Computed values

- V2WMoS8 [P3m1]: PBE+D3(BJ) lattice parameter along the a axis 3.148 Å, unit-cell edge length c 23.68 Å, crystallographic density D_x 5.214 g/cm³, average nearest-neighbor distance 2.374 Å
- orthorhombic BNiO4Sc [Pmc21]: PBE+U lattice parameter along the a axis 3.240 Å, unit-cell parameter b 9.562 Å, unit-cell edge length c 9.414 Å
- hexagonal N3Nb2Ta [P-6m2]: DFT (PBEsol) lattice parameter along the a axis 2.930 Å, unit-cell edge length c 8.584 Å, crystallographic density D_x 10.64 g/cm³, average nearest-neighbor distance 2.212 Å
- tellurium-I, at 3 GPa: PBE+D3(BJ) lattice parameter along the a axis 4.169 Å, unit-cell edge length c 5.963 Å, crystallographic density D_x 7.082 g/cm³, average nearest-neighbor distance 2.919 Å, minimum first-shell distance around Te 2.919 Å, longest Te–X distance (X = first-shell neighbor) 2.919 Å [measured: Te (hexagonal (A8), P3121) at ambient pressure: a = 4.457, c = 5.929 Å (293 K); Te (trigonal, P3121) at ambient pressure: density = 6.2 g/cm³]
- tetragonal HfS8Ti2Zr [P422]: DFT (PBEsol) lattice parameter along the a axis 6.185 Å, unit-cell edge length c 5.939 Å, crystallographic density D_x 4.545 g/cm³, average nearest-neighbor distance 2.376 Å
- monoclinic NbO5Ta [Pm], at 4 GPa: DFT-LDA lattice parameter along the a axis 3.778 Å, unit-cell parameter b 3.792 Å, unit-cell edge length c 6.669 Å, crystallographic density D_x 6.396 g/cm³, average nearest-neighbor distance 1.893 Å, longest Ta–X distance (X = first-shell neighbor) 2.123 Å
- orthorhombic indium niobate (InNbO4) [Cmmm], +2.4% biaxial strain in the (010) plane: DFT (PBEsol) lattice parameter along the a axis 6.925 Å, unit-cell parameter b 6.884 Å, unit-cell edge length c 3.210 Å, crystallographic density D_x 5.896 g/cm³, average nearest-neighbor distance 2.031 Å, minimum first-shell distance around In 2.185 Å
- triclinic AgAsMnO4 [P-1]: PBE+U lattice parameter along the a axis 6.119 Å, unit-cell parameter b 6.878 Å, unit-cell edge length c 10.11 Å
- rhombohedral CGe4Si5 [R3m]: DFT (PBEsol) lattice parameter along the a axis 3.765 Å, unit-cell edge length c 46.38 Å, crystallographic density D_x 3.876 g/cm³, average nearest-neighbor distance 2.243 Å, minimum first-shell distance around Ge 2.339 Å, longest Ge–X distance (X = first-shell neighbor) 2.388 Å
- tetragonal dihafnium nitride (Hf2N) [P42/mnm], at 16 GPa: r2SCAN meta-GGA lattice parameter along the a axis 5.193 Å, unit-cell edge length c 3.174 Å, crystallographic density D_x 14.39 g/cm³, average nearest-neighbor distance 2.165 Å, minimum first-shell distance around Hf 2.165 Å, longest Hf–X distance (X = first-shell neighbor) 2.189 Å
- Eu4BC4 [Pbam]: PBE+U lattice parameter along the a axis 7.466 Å, unit-cell parameter b 12.64 Å, unit-cell edge length c 4.103 Å
- orthorhombic zirconium silicate (ZrSiO4) [Cmmm], at 3 GPa: DFT (PBEsol) lattice parameter along the a axis 6.349 Å, unit-cell parameter b 6.519 Å, unit-cell edge length c 2.949 Å, crystallographic density D_x 4.988 g/cm³, average nearest-neighbor distance 1.849 Å, minimum first-shell distance around Si 1.767 Å [measured: ZrSiO4 (zircon, I41/amd) at ambient pressure: density = 4.7 g/cm³ (mineral)]
- trigonal Hf2N3Ti [P-3m1]: DFT (PBE) lattice parameter along the a axis 3.159 Å, unit-cell edge length c 7.655 Å, crystallographic density D_x 11.21 g/cm³, average nearest-neighbor distance 2.214 Å, minimum first-shell distance around N 2.192 Å, longest N–X distance (X = first-shell neighbor) 2.266 Å
- tetragonal ordered Cd0.5Hg0.5Br2 [P-4m2]: PBE+D3(BJ) lattice parameter along the a axis 4.174 Å, unit-cell edge length c 11.40 Å, crystallographic density D_x 5.289 g/cm³, average nearest-neighbor distance 2.649 Å, minimum first-shell distance around Cd 2.632 Å, longest Cd–X distance (X = first-shell neighbor) 2.632 Å
- rhombohedral CdCoO2 [R-3m]: DFT (PBEsol) lattice parameter along the a axis 3.065 Å, unit-cell edge length c 16.10 Å, crystallographic density D_x 7.732 g/cm³, average nearest-neighbor distance 2.171 Å, minimum first-shell distance around O 2.117 Å, longest O–X distance (X = first-shell neighbor) 2.334 Å
- Ni2AuSn [Cmcm]: DFT (PBEsol) lattice parameter along the a axis 6.066 Å, unit-cell parameter b 8.781 Å, unit-cell edge length c 4.280 Å, crystallographic density D_x 12.62 g/cm³, average nearest-neighbor distance 2.588 Å, minimum first-shell distance around Sn 2.581 Å
- tetragonal Hf2O8SiSn [I-4m2], +2% biaxial strain in the (001) plane: DFT-LDA lattice parameter along the a axis 6.764 Å, unit-cell edge length c 6.246 Å, crystallographic density D_x 7.343 g/cm³, average nearest-neighbor distance 1.838 Å, minimum first-shell distance around Hf 2.071 Å, ε_zz (z normal to the (001) plane) -1.222 %
- tetragonal ordered CsCl0.5Br0.5 [P4mm]: DFT (PBE) lattice parameter along the a axis 4.291 Å, unit-cell edge length c 25.79 Å, crystallographic density D_x 3.997 g/cm³, average nearest-neighbor distance 3.705 Å
- orthorhombic PtSi [Pnma], at 6 GPa: DFT (PBEsol) lattice parameter along the a axis 5.530 Å, unit-cell parameter b 3.570 Å, unit-cell edge length c 5.865 Å, crystallographic density D_x 12.80 g/cm³, average nearest-neighbor distance 2.412 Å, minimum first-shell distance around Si 2.412 Å [measured: PtSi (MnP type, Pnma) at ambient pressure: density = 12.394 g/cm³ (X-ray density); PtSi (Pnma): a = 5.577 Å (diffraction, on the paper's own axes)]
- Sc2TiSiO7 [Cm], -0.5% uniaxial strain along [100]: DFT (PBEsol) lattice parameter along the a axis 6.370 Å, unit-cell parameter b 8.690 Å, unit-cell edge length c 4.959 Å, crystallographic density D_x 3.433 g/cm³, average nearest-neighbor distance 1.777 Å, minimum first-shell distance around Si 1.628 Å
- orthorhombic Mn3Sb2Ta3 [Pmm2], -1.2% biaxial strain in the (010) plane: DFT (PBE) lattice parameter along the a axis 5.015 Å, unit-cell parameter b 5.248 Å, unit-cell edge length c 4.984 Å, crystallographic density D_x 12.04 g/cm³, average nearest-neighbor distance 2.582 Å, minimum first-shell distance around Sb 2.738 Å
- monoclinic Ag2Al2S3Se [C2], +3% biaxial strain in the (001) plane: DFT (PBEsol) lattice parameter along the a axis 12.33 Å, unit-cell parameter b 5.827 Å, unit-cell edge length c 5.551 Å, crystallographic density D_x 4.210 g/cm³, average nearest-neighbor distance 2.355 Å, minimum first-shell distance around Ag 2.508 Å
- hexagonal B2Cr7Y3 [P63/mmc]: DFT (PBE) lattice parameter along the a axis 5.181 Å, unit-cell edge length c 14.95 Å
- monoclinic ordered Ge0.625Si0.375 [Cm], +4.5% uniaxial strain along [100]: DFT (PBEsol) lattice parameter along the a axis 13.69 Å, unit-cell parameter b 3.936 Å, unit-cell edge length c 6.794 Å, crystallographic density D_x 4.135 g/cm³, average nearest-neighbor distance 2.419 Å, minimum first-shell distance around Si 2.387 Å
- tetragonal Cu2In5 [I4/mmm], at 8 GPa: DFT (PBE) lattice parameter along the a axis 3.060 Å, unit-cell edge length c 29.04 Å, crystallographic density D_x 8.562 g/cm³, average nearest-neighbor distance 2.863 Å
- monoclinic ordered In0.375Ga0.625N [Pm]: DFT (PBEsol) lattice parameter along the a axis 5.378 Å, unit-cell parameter b 6.613 Å, unit-cell edge length c 5.752 Å, crystallographic density D_x 6.535 g/cm³, average nearest-neighbor distance 1.980 Å, lattice angle β of the conventional cell 90.09 degrees
- orthorhombic ordered WGe0.25Si1.75 [Amm2], at 8 GPa: r2SCAN meta-GGA lattice parameter along the a axis 9.020 Å, unit-cell parameter b 4.508 Å, unit-cell edge length c 7.777 Å, crystallographic density D_x 10.55 g/cm³, average nearest-neighbor distance 2.574 Å, minimum first-shell distance around Si 2.564 Å
- orthorhombic BiZn [Pbca], -0.8% biaxial strain in the (001) plane: DFT (PBEsol) lattice parameter along the a axis 6.329 Å, unit-cell parameter b 7.881 Å, unit-cell edge length c 8.357 Å, crystallographic density D_x 8.744 g/cm³, average nearest-neighbor distance 2.681 Å, minimum first-shell distance around Bi 2.724 Å
- NbWSSe3 [P3m1], -1% biaxial strain in the (0001) plane: PBE+D3(BJ) lattice parameter along the a axis 3.278 Å, unit-cell edge length c 12.56 Å, crystallographic density D_x 7.753 g/cm³, average nearest-neighbor distance 2.516 Å, minimum first-shell distance around Se 2.544 Å, longest Se–X distance (X = first-shell neighbor) 2.569 Å
- tetragonal Ba2O6TiZr [P4/mmm], -2% biaxial strain in the (001) plane: DFT (PBE) lattice parameter along the a axis 5.714 Å, unit-cell edge length c 4.216 Å, crystallographic density D_x 6.150 g/cm³, average nearest-neighbor distance 2.179 Å, minimum first-shell distance around Zr 2.084 Å, longest Zr–X distance (X = first-shell neighbor) 2.108 Å
- Be2NiZnAl2 [Pm], at 8 GPa: DFT (PBE) lattice parameter along the a axis 5.427 Å, unit-cell parameter b 4.756 Å, unit-cell edge length c 6.262 Å, crystallographic density D_x 4.406 g/cm³, average nearest-neighbor distance 2.234 Å, minimum first-shell distance around Ni 2.215 Å
- rhodochrosite (MnCO3) [R-3c], -3% biaxial strain in the (0001) plane: DFT (PBE) lattice parameter along the a axis 4.661 Å, unit-cell edge length c 16.31 Å, crystallographic density D_x 3.731 g/cm³, average nearest-neighbor distance 1.472 Å, minimum first-shell distance around C 1.296 Å, longest C–X distance (X = first-shell neighbor) 1.296 Å [measured: unstrained MnCO3 (rhodochrosite, R-3c): a = 4.769, c = 15.654 Å (natural crystal, about 91 mol% MnCO3 with Fe, Mg, Ca), density = 3.6 g/cm³]